Calculated properties

compound & symmetry & case & expt. & method & result \\
\hline
Ti3MoSi3Ge & Pm, monoclinic & ε_biax = -1% in the (001) plane & - & PET-MAD-S 1.6 (machine-learned potential) & mean atomic volume 15 Å³ per atom \\
NaNbO3 & Amm2 & -3% uniaxial strain along [010] & unstrained NaNbO3 (Pbcm): smallest direct gap 4.45 eV (295 K, spectroscopic ellipsometry) & GW (G0W0@PBE) & calculated Eg (direct) 4.279 eV \\
HfZr3S8 (hafnium zirconium sulfide) & P-42m, tetragonal & at a pressure of 1.5 GPa & - & GGA-PBE & lattice parameter a 6.245 Å; c lattice constant 6.250 Å; calculated density 4.828 g/cm³; mean nearest-neighbor separation 2.536 Å; minimum first-shell coordination distance d_min of S 2.453 Å; longest S bond length in the first coordination shell 2.601 Å \\
intermetallic Au3Ag2 & P-3m1, trigonal & cell parameters taken from Au3In2 & - & GGA-PBEsol & mean nearest-neighbor separation 2.793 Å; average distance from the Ag site to its 11 nearest neighbors 3.059 Å \\